Computed values

TiMoS4 in #10, +2% biaxial strain in the (001) plane
functional: LDA
volume per atom: 17.9 Å³ per atom

BaH2 in Fm-3m
functional: PBE
volume per atom: 21.3 Å³ per atom
measured: BaH2 (Pnma): volume = 18.54 Å³/atom (diffraction)

YNbO4 in #13, +1.5% biaxial strain in the (010) plane
functional: PBE
volume per atom: 12.7 Å³ per atom
measured: unstrained YNbO4 (C2/c): volume = 12.22 Å³/atom (diffraction)

Zr4Al2CO in #164
functional: MACE-MPA-0 (machine-learned potential)
volume per atom: 16.8 Å³ per atom

Ga5AlN6 in #8
functional: PBE
volume per atom: 11.6 Å³ per atom

cubic CsPbF3 in Pm-3m
functional: PET-OMat-S+D3(BJ) (machine-learned potential)
volume per atom: 23.1 Å³ per atom
measured: volume = 22.12 Å³/atom (diffraction)

SnZn2SeTe2 in #8
functional: r2SCAN
volume per atom: 30.1 Å³ per atom

33R-SiC, -1% uniaxial strain along [1-100]
functional: PBE
volume per atom: 10.4 Å³ per atom
measured: unstrained SiC (P3m1): volume = 10.34 Å³/atom (diffraction)

ordered CGe0.5Si2.5 in #35
functional: r2SCAN
volume per atom: 15.1 Å³ per atom

KMgYN2 in #115, at 3 GPa
functional: TPSS
volume per atom: 20.5 Å³ per atom

NiCu in #221
functional: EAM (force field)
volume per atom: 12.1 Å³ per atom

orthorhombic NiGe, +1.6% uniaxial strain along [100]
functional: r2SCAN
volume per atom: 13.4 Å³ per atom
measured: unstrained NiGe (Pnma): volume = 13.40 Å³/atom (diffraction)

CoPdNiSi6 in #44, +0.8% uniaxial strain along [010]
functional: r2SCAN
volume per atom: 13.7 Å³ per atom

AlGaO3 in #161, +2.4% biaxial strain in the (0001) plane
functional: PBE
volume per atom: 9.8 Å³ per atom

HfSnO4 in #51, -4.5% biaxial strain in the (100) plane
functional: PET-MAD-S 1.6 (machine-learned potential)
volume per atom: 19.2 Å³ per atom

Si4GeSn3 in Cm
functional: r2SCAN
volume per atom: 25.5 Å³ per atom

BaSrZr2O6 in Fm-3m
functional: MACE-MPA-0 (machine-learned potential)
volume per atom: 15.1 Å³ per atom

PdAl2 in #225
functional: PBEsol
volume per atom: 17.0 Å³ per atom

FePt2Cu in #47
functional: CHGNet 0.3.0 (machine-learned potential)
volume per atom: 14.0 Å³ per atom

CoAsO3 in R3c, +2% biaxial strain in the (0001) plane
functional: MACE-MPA-0 (machine-learned potential)
remark: doubtful: it relaxed to a cell whose proportions differ from the given one's by over 8%
volume per atom: 14.3 Å³ per atom

In6P5Sb in #8, +1% uniaxial strain along [100]
functional: PBEsol
volume per atom: 26.9 Å³ per atom

ZrSiO4 in #4
functional: SevenNet-l3i5 (machine-learned potential)
volume per atom: 10.3 Å³ per atom
measured: ZrSiO4 (I41/amd): volume = 10.91 Å³/atom (diffraction)

Ru5Ir in #187
functional: LDA
volume per atom: 13.3 Å³ per atom

CaTiO3 in #99
functional: PBEsol
volume per atom: 11.7 Å³ per atom
measured: CaTiO3 (Pnma): volume = 11.18 Å³/atom (298 K, diffraction)